DFT results

| Formula | Symmetry | System | Theory | Remark | Result | experiment |
|---|---|---|---|---|---|---|
| Y₂Ti₃O₉ | Pnma, No. 62 | - | DFT (r2SCAN) | - | volume per atom 11.7 A^3/atom | - |
| ferberite (FeWO4) | P2/c | - | r²SCAN+rVV10 | - | largest atomic magnetic moment 3.40 μ_B; saturation magnetization 0.00 T; lowest energy among non-FM spin configurations, referenced to FM -22 meV per magnetic atom | ordered moment 4.75 μB (for Fe, 30 K, neutron powder diffraction) |
| MgCdO₂ | R3̄m, No. 166 | - | DFT (r2SCAN) | - | ρ 6.27 g/cc; ΔE vs. competing phases 59 meV atom⁻¹; crystal binding energy relative to isolated atoms 4.17 eV per atom | - |
| Ca5Sb3 | P63/mcm | - | DFT (r2SCAN) | - | modulus of rigidity (G) 27 GPa; E 66 GPa | - |
| Cs6OBr4 | R-3c | - | r²SCAN+rVV10 | - | calculated E_gap 2.31 eV | - |
| AgCu₃In₄Te₈ | P1, No. 1 | selenium in an interstitial position (Seᵢ) | r²SCAN+rVV10, against HSE06's band edges | - | donor ionisation energy (EC − ED) 0.92 eV; depth of the deepest CTL from the closest band edge 0.08 eV | - |
| TbAu₆Zn₆ | Immm, No. 71 | neutral zinc vacancy (V(Zn)) | DFT (r2SCAN) | 4f moments left out | vacancy-induced change in total magnetic moment 0.00 μ_B | - |
| Ti3Sb4O12 | Ccc2 | - | derived from HSE06, and from the study of self-trapping (r²SCAN, with the carrier's self-interaction removed), with any spin-orbit correction | - | calculated electron polaron level relative to the valence band maximum, with any spin-orbit correction to Eg 1.95 eV | - |
| Mn₅Co₃ | Im3̄m, No. 229 | - | DFT (r2SCAN) | - | largest atomic magnetic moment 3.30 μ_B; saturation magnetization 1.67 T; abs(P(EF)) 43 %; lowest energy among non-FM spin configurations, referenced to FM -183 meV per magnetic atom | - |
| PtVO₄ | I4₁md, No. 109 | - | r²SCAN+U | - | incompressibility 262 GPa | - |
| LiSn₃Te₄(001) | I4/mmm, No. 139 | - | DFT (r2SCAN) | - | r2SCAN E_ads(NH₃, molecular) -0.61 eV | - |
| V₆SiC₄ | Cmcm, No. 63 | - | DFT (r2SCAN) | - | modulus of rigidity (G) 153 GPa; E 382 GPa | - |
| Sc₄AsS₂ | Pnma, No. 62 | - | DFT (r2SCAN) | - | net magnetic moment μ 0.00 Bohr magnetons per atom | - |
| Ba5Yb8Zn4O21 | I4/m | - | hybrid DFT (HSE06) | - | calculated Eg^dir 4.24 eV; ρ 8.44 g/cc; ΔE vs. competing phases 16 meV atom⁻¹ | - |
| ε-AuSn₂ | - | - | DFT (r2SCAN) | - | modulus of rigidity (G) 25 GPa; E 66 GPa | Young's modulus 103 GPa (interfacial layer, nanoindentation) |
| LaAuS2 | Pnnm | - | DFT (r2SCAN) | - | modulus of rigidity (G) 18 GPa; E 49 GPa | - |